First-principles data

PdAg₂Se in Cmcm, no. 63 by r²SCAN → lattice constant a 8.158 Å, lattice constant b 6.230 Å, lattice constant c 5.841 Å, density 8.976 g/cm³, mean distance to the nearest neighbour 2.552 Å, shortest distance from Pd to its first shell of neighbours 2.436 Å
SrCaTi4O10 in P1, -2% biaxial strain in the (100) plane by HSE → lattice constant a 5.740 Å, lattice constant b 5.595 Å, lattice constant c 7.213 Å, density 3.911 g/cm³, mean distance to the nearest neighbour 1.869 Å, shortest distance from Ti to its first shell of neighbours 1.778 Å
Pd4Cu3Ge in I4/mmm by r²SCAN → lattice constant a 4.323 Å, lattice constant c 11.58 Å, density 10.57 g/cm³, mean distance to the nearest neighbour 2.592 Å, shortest distance from Ge to its first shell of neighbours 2.592 Å, longest distance from Ge to its first shell of neighbours 3.057 Å
VHfTaO₆ in P4₂nm, no. 102 by r²SCAN → lattice constant a 4.729 Å, lattice constant c 9.298 Å, density 8.088 g/cm³, mean distance to the nearest neighbour 2.002 Å
C6H6S6 in P21/c, at 3 GPa by HSE06+D3 → lattice constant a 7.741 Å, lattice constant b 5.818 Å, lattice constant c 9.639 Å, density 2.112 g/cm³, mean distance to the nearest neighbour 1.307 Å, shortest distance from C to its first shell of neighbours 1.082 Å [measured: C6H6S6 (P21/c): a = 8.111, b = 6.146, c = 10.242 Å (293 K, X-ray diffraction, on the paper's own axes)]
Zr4Ta2SiC4 in C2/m, at 8 GPa by r²SCAN → lattice constant a 5.774 Å, lattice constant b 9.963 Å, lattice constant c 5.770 Å, density 8.629 g/cm³, mean distance to the nearest neighbour 2.259 Å, shortest distance from Si to its first shell of neighbours 2.378 Å
Y3IrCuNiAl3 in P-62m by r²SCAN → lattice constant a 6.930 Å, lattice constant c 8.199 Å, density 6.449 g/cm³, mean distance to the nearest neighbour 2.716 Å
ordered Sn₀.₆Si₀.₄ in R3m, no. 160, -0.8% uniaxial strain parallel to [11-20] by r²SCAN → lattice constant a 4.334 Å, lattice constant c 53.07 Å, density 4.785 g/cm³, mean distance to the nearest neighbour 2.572 Å, shortest distance from Sn to its first shell of neighbours 2.589 Å, longest distance from Sn to its first shell of neighbours 2.845 Å
Fe₃InSn₂ in P6/mmm, no. 191 by GGA-PBEsol → lattice constant a 5.239 Å, lattice constant c 4.346 Å, density 8.355 g/cm³, mean distance to the nearest neighbour 2.629 Å, shortest distance from In to its first shell of neighbours 2.619 Å, longest distance from In to its first shell of neighbours 2.619 Å
PtIrGeSi in Pm, no. 6, -1.5% equibiaxial strain in (010) by r²SCAN → lattice constant a 5.452 Å, lattice constant b 3.657 Å, lattice constant c 6.042 Å, density 13.45 g/cm³, mean distance to the nearest neighbour 2.431 Å, shortest distance from Pt to its first shell of neighbours 2.419 Å
V₆Ni₃Pt in Amm2, no. 38, 8 GPa by r²SCAN → lattice constant a 3.583 Å, lattice constant b 3.525 Å, lattice constant c 19.14 Å, density 9.297 g/cm³, mean distance to the nearest neighbour 2.512 Å
ReNiSn in P-43m, no. 215, 15 GPa by r²SCAN → lattice constant a 5.716 Å, density 12.93 g/cm³, mean distance to the nearest neighbour 2.470 Å, shortest distance from Ni to its first shell of neighbours 2.460 Å, longest distance from Ni to its first shell of neighbours 2.490 Å, change in volume -7.287 %
Ta₂GaC MAX phase in P6₃/mmc, no. 194, +2% equibiaxial strain in (0001) by r²SCAN → lattice constant a 3.170 Å, lattice constant c 13.29 Å, density 12.74 g/cm³, mean distance to the nearest neighbour 2.343 Å, shortest distance from C to its first shell of neighbours 2.190 Å, longest distance from C to its first shell of neighbours 2.190 Å [measured: unstrained Ta2GaC (MAX phase, P63/mmc): a = 3.1, c = 13.57 Å; unstrained Ta2GaC (P63/mmc): density = 13.05 g/cm³ (theoretical density from lattice parameters)]
SrHfO3 in P63mc, at 15 GPa by r²SCAN → lattice constant a 5.413 Å, lattice constant c 5.341 Å, density 7.696 g/cm³, mean distance to the nearest neighbour 2.145 Å, mean distance from the Hf site to its 6 nearest neighbours 2.050 Å [measured: SrHfO3 (orthorhombic perovskite, Pnma) at ambient pressure: density = 7.6 g/cm³]
Zr₃Rh₂Ga₄ in P-6, no. 174, 8 GPa by r²SCAN → lattice constant a 6.836 Å, lattice constant c 3.636 Å, density 8.557 g/cm³, mean distance to the nearest neighbour 2.610 Å, shortest distance from Zr to its first shell of neighbours 2.736 Å, longest distance from Zr to its first shell of neighbours 3.044 Å
C₁₀H₈Br₂Fe in P2₁, no. 4 by r²SCAN+D3(BJ) → lattice constant a 6.220 Å, lattice constant b 10.00 Å, lattice constant c 7.801 Å, density 2.376 g/cm³, mean distance to the nearest neighbour 1.233 Å, β of the conventional cell 98.11 ° [measured: a = 6.229, b = 10.024, c = 7.835 Å (single crystal, 100 K, single-crystal X-ray diffraction, on the paper's own axes)]
Pd₃Cu₂ in R-3m, no. 166 by r²SCAN → lattice constant a 2.707 Å, lattice constant c 32.36 Å, density 10.83 g/cm³, mean distance to the nearest neighbour 2.581 Å
InAl₅SbAs₅ in P3m1, no. 156, 1 GPa by HSE → lattice constant a 4.092 Å, lattice constant c 20.21 Å, density 4.228 g/cm³, mean distance to the nearest neighbour 2.475 Å, shortest distance from Al to its first shell of neighbours 2.444 Å, longest distance from Al to its first shell of neighbours 2.576 Å
SbAs5S3Se6 in Cm, -3% uniaxial strain along [100] by r²SCAN+D3(BJ) → lattice constant a 6.335 Å, lattice constant b 11.41 Å, lattice constant c 9.673 Å, density 5.168 g/cm³, mean distance to the nearest neighbour 2.544 Å, shortest distance from S to its first shell of neighbours 2.581 Å
CoMo₂Si₂ in C2/m, no. 12 by r²SCAN → lattice constant a 9.691 Å, lattice constant b 3.517 Å, lattice constant c 8.915 Å, density 7.751 g/cm³, mean distance to the nearest neighbour 2.308 Å, β of the conventional cell 120.0 °
TaMo₃Se₈ in P-6m2, no. 187, +0.8% equibiaxial strain in (0001) by r²SCAN+D3(BJ) → lattice constant a 3.369 Å, lattice constant c 25.82 Å, density 7.202 g/cm³, mean distance to the nearest neighbour 2.549 Å, shortest distance from Ta to its first shell of neighbours 2.575 Å, longest distance from Ta to its first shell of neighbours 2.575 Å
Mg₂Pb₅S₅Se₂ in Cm, no. 8 by r²SCAN → lattice constant a 18.13 Å, lattice constant b 4.087 Å, lattice constant c 10.07 Å, density 6.683 g/cm³, mean distance to the nearest neighbour 2.758 Å, β of the conventional cell 110.9 °
C4H12I4N2 in P-1 by HSE06+D3 → lattice constant a 6.466 Å, lattice constant b 7.577 Å, lattice constant c 8.217 Å, density 3.021 g/cm³, mean distance to the nearest neighbour 1.361 Å, shortest distance from H to its first shell of neighbours 1.033 Å [measured: a = 6.515, b = 7.495, c = 8.13 Å (single crystal, 295 K, single-crystal X-ray diffraction, on the paper's own axes)]
TiCoPtAl in Pmma, no. 51 by r²SCAN → lattice constant a 5.475 Å, lattice constant b 3.679 Å, lattice constant c 5.459 Å, density 9.933 g/cm³, mean distance to the nearest neighbour 2.554 Å, shortest distance from Pt to its first shell of neighbours 2.583 Å
ordered SnS₁.₅Te₀.₅ in P3m1, no. 156, -3% uniaxial strain parallel to [1-100] by rev-vdW-DF2 → lattice constant a 3.699 Å, lattice constant c 12.37 Å, density 5.113 g/cm³, mean distance to the nearest neighbour 2.646 Å, shortest distance from Te to its first shell of neighbours 2.951 Å, longest distance from Te to its first shell of neighbours 2.957 Å
CsB₃S₅ in P1, no. 1, -1.5% uniaxial strain parallel to [100] by HSE → lattice constant a 5.406 Å, lattice constant b 6.071 Å, lattice constant c 7.200 Å, density 2.503 g/cm³, mean distance to the nearest neighbour 2.005 Å, shortest distance from Cs to its first shell of neighbours 3.558 Å
TaMo₄Se₁₀ in P1, no. 1, 1.5 GPa by r²SCAN+D3(BJ) → lattice constant a 5.766 Å, lattice constant b 6.526 Å, lattice constant c 8.806 Å, density 7.518 g/cm³, mean distance to the nearest neighbour 2.522 Å, shortest distance from Ta to its first shell of neighbours 2.549 Å
NbRuCoPt in Pmmm by r²SCAN → lattice constant a 3.742 Å, lattice constant b 3.771 Å, lattice constant c 3.956 Å, density 13.33 g/cm³, mean distance to the nearest neighbour 2.656 Å, shortest distance from Nb to its first shell of neighbours 2.656 Å
Ta₂Co₂Al in P4/mbm, no. 127 by r²SCAN → lattice constant a 6.821 Å, lattice constant c 3.059 Å, density 11.82 g/cm³, mean distance to the nearest neighbour 2.504 Å
Pb3CdSeTe3 in Cm, at 4 GPa by HSE → lattice constant a 14.40 Å, lattice constant b 4.356 Å, lattice constant c 7.575 Å, density 8.472 g/cm³, mean distance to the nearest neighbour 2.990 Å, shortest distance from Cd to its first shell of neighbours 2.871 Å
SnTa₃Se₆Te₂ in P3m1, no. 156, 4.5 GPa by r²SCAN+rVV10 → lattice constant a 3.529 Å, lattice constant c 24.81 Å, density 8.628 g/cm³, mean distance to the nearest neighbour 2.647 Å, mean distance from the Ta site to its 6 nearest neighbours 2.621 Å
Ni10SnSiSe4 in Cmmm, -0.8% uniaxial strain along [001] by r²SCAN+rVV10 → lattice constant a 5.135 Å, lattice constant b 17.88 Å, lattice constant c 5.082 Å, density 7.472 g/cm³, mean distance to the nearest neighbour 2.366 Å, shortest distance from Ni to its first shell of neighbours 2.317 Å